Simulation summary

Rb2AgAlSb2 (Ibam); r2SCAN+rVV10; volume per atom 31.3 Å³/atom
NiPd2I6 (C2/m); r2SCAN+U+rVV10; volume per atom 32.5 Å³/atom
Zr5CuIn4 (P4/mmm); r²SCAN; volume per atom 20.9 Å³/atom
MgCoGa2 (P21/c); r²SCAN; volume per atom 14.9 Å³/atom
MnPoI6 (P-31m); r2SCAN+U+rVV10; volume per atom 40.8 Å³/atom
AcInSe3 (C2/m); r2SCAN+rVV10; volume per atom 29.8 Å³/atom
SrNiAsH (P4/nmm); r²SCAN; volume per atom 17.2 Å³/atom
La2PdGe3 (Pmm2); r²SCAN; volume per atom 23.3 Å³/atom
TiNbV4 (F-43m); r²SCAN; volume per atom 14.9 Å³/atom
ScZrCu2Sn2 (P3m1); r²SCAN; volume per atom 18.9 Å³/atom
YNi2Sn3 (I4/mmm); r²SCAN; volume per atom 20.5 Å³/atom
SrNi12B6 (R-3m); r²SCAN; volume per atom 10.1 Å³/atom [lab value: volume 10.42 Å³/atom (diffraction)]